First-principles data

vdW-DF-cx gives tetragonal RuPt [P4/nmm] an average DOS within approximately ±0.2 eV of the Fermi level of 0.868 states/eV per atom and an average electron speed at the Fermi level of 5.351 10⁵ m/s. PBEsol predicts that tetragonal CuAu2Zn [P4mm] has a ρλ figure of merit for c-axis transport of 9.707 10⁻¹⁶ Ω m². PBEsol+SOC gives AcRhH6 [R-3m] (-3% biaxial strain in the (0001) plane, other dimensions held) a calculated band gap of 1.83 eV. PBE0 predicts that trigonal CdZn5Se6 [P3m1] (lattice fixed to that of MgZn5Se6) has a calculated band gap of 2.73 eV. Experimentally, unstrained CdZn5Se6 (alloy, F-43m) has a band gap of 2.43 eV (295 K, free-exciton photoluminescence). TASK gives tetragonal YScIn2N4 [P4mm] a directionally averaged hole effective mass (harmonic mean) of 0.728 m₀. HSE12s gives Ca3AuN [Pm-3m] (+2.4% uniaxial strain along [001]) a frequency of the lowest Γ-point optical mode (negative values denote imaginary frequencies) of 65.49 1/cm. PBEsol gives VMnZn [I4mm] an E_form of -0.08 eV/atom. PBEsol gives LiNbO3-type ZnGeO3 [R3c] a highest Gamma-point phonon wavenumber of the calculated cell of 713.7 1/cm.